formula  space group  case  observed  functional  mean atomic volume [Å3/atom]
orthorhombic TlTiWO$_{5}$F  No. 46  -  -  GGA-PBEsol  15.3
LuY3  Pm-3m  -  -  r²SCAN  32.1
monoclinic hexavanadium tridecaoxide  No. 8  -  V6O13 (Pc): volume 11.52 Å³/atom (95 K, diffraction)  r²SCAN  11.6
cubic Cs$_{2}$AuTl  No. 225  -  -  GGA-PBE  45.6
tetragonal LuScCuGa  No. 129  -  -  GGA-PBEsol  18.5
triclinic Mn$_{2}$TiO$_{6}$  No. 1  -  -  r2SCAN+rVV10  9.6
triclinic CuCoF$_{6}$  No. 2  -  -  r2SCAN+U  11.5
orthorhombic PdTaTe$_{5}$  No. 63  -  -  GGA-PBE  30.1
tetragonal SrCaTi$_{2}$N$_{4}$  No. 129  -  -  r²SCAN  14.0
hexagonal Ba$_{3}$MnFe$_{2}$O$_{9}$  No. 187  -  -  r²SCAN  12.6
CrB  Cmcm  -  volume 8.50 Å³/atom (diffraction)  GGA-PBE  8.3
orthorhombic Mn$_{2}$CrCl$_{6}$  No. 58  -  -  r2SCAN+U  22.7
trigonal Cs$_{4}$Fe$_{2}$O$_{3}$Te$_{2}$  No. 164  -  -  HSE  34.3
tetragonal K$_{2}$NaLaSb$_{2}$  No. 115  -  -  r²SCAN  38.9
tetragonal Ce$_{2}$CoIn$_{8}$  No. 123  -  volume 23.98 Å³/atom (diffraction)  r²SCAN  24.1
triclinic SbAsClF$_{7}$  No. 2  -  -  r2SCAN+D4  17.1
rhombohedral CsMnVO$_{4}$  No. 166  -  -  PBE+U  20.8
TlLu(CO3)2  P321  -  -  PBE0  14.0
orthorhombic RbNb$_{2}$O$_{4}$  No. 36  -  -  GGA-PBEsol  15.1
monoclinic CeMgF$_{6}$  No. 14  -  -  r2SCAN+U  16.4
stephanite (Ag$_{5}$SbS$_{4}$)  -  -  volume 21.06 Å³/atom (diffraction)  r²SCAN  21.2
orthorhombic KLu$_{2}$F$_{7}$  No. 65  -  -  r²SCAN  16.2
orthorhombic HIO  No. 62  -  -  r2SCAN+D4  21.5
ThNi3Pd2  Cmmm  -  -  r²SCAN  15.5
cubic Li$_{2}$HgSn  No. 225  -  -  r²SCAN  18.6
orthorhombic CeMg$_{7}$NiIn  No. 71  -  -  r²SCAN  22.9
monoclinic LuHfHO$_{3}$  No. 4  -  -  r²SCAN  11.9
NiAs-type MnSb  P63/mmc  -  volume 21.42 Å³/atom (diffraction)  GGA-PBE  20.3
triclinic Li$_{6}$Tc$_{4}$O$_{17}$  No. 1  no spin  -  r²SCAN  12.5
tetragonal Lu$_{2}$Pt$_{2}$In  No. 127  -  -  r²SCAN  20.8
orthorhombic Hf$_{2}$FeCo$_{2}$Si  No. 63  -  -  r²SCAN  13.8
cubic Ca$_{2}$Hg$_{3}$Tl$_{3}$  No. 224  -  -  r²SCAN  26.3